Simulation summary

PET-MAD-S 1.6 (machine-learned potential) gives In3Ga3PSb5 (Pmm2) ((001) biaxial strain, ε = -1.2%) a volume of 25 Å³/atom.
WC predicts that NaLi2CrF6 (R-3) has a volume of 11 Å³/atom.
r2SCAN meta-GGA predicts that TaHf7N4 (P3m1) ((0001) biaxial strain, ε = +1.6%) has a volume of 16 Å³/atom.
GGA-PBEsol gives Mg2ZrMoN4 (P2/m) a volume of 10 Å³/atom.
r2SCAN meta-GGA gives CrHfCN (Fdd2) a volume of 11 Å³/atom.
DFT-LDA predicts that CO2 (carbon dioxide) (Cc) has a volume of 8 Å³/atom. In the lab, CO2 (Pa-3) shows a volume of 14.82 Å³/atom (150 K, diffraction).
GGA-PBEsol predicts that Mn6BGe2 (P-62m) has a volume of 11 Å³/atom.
GGA-PBEsol predicts that WTeO6 (Cmmm) ((100) biaxial strain, ε = +0.8%) has a volume of 15 Å³/atom.
GAM gives Be3MoN3 (Cmcm) a volume of 10 Å³/atom.
r2SCAN meta-GGA predicts that Tl5Br4I (C2/m) ((001) biaxial strain, ε = -1.5%) has a volume of 38 Å³/atom.
r2SCAN meta-GGA gives La4GeAsTe2 (P2/m) ((010) biaxial strain, ε = +0.5%) a volume of 33 Å³/atom.
SevenNet-l3i5 (machine-learned potential) predicts that WPd4 (I4/m) has a volume of 15 Å³/atom.